Computed values

Experimentally, LaN (rocksalt (B1), Fm-3m) has a bulk modulus of 135 GPa (powder, 300 K, high-pressure XRD).
Task: estimate the r2SCAN result for wurtzite lanthanum nitride in P6₃mc.
Answer: bulk modulus B0 89 GPa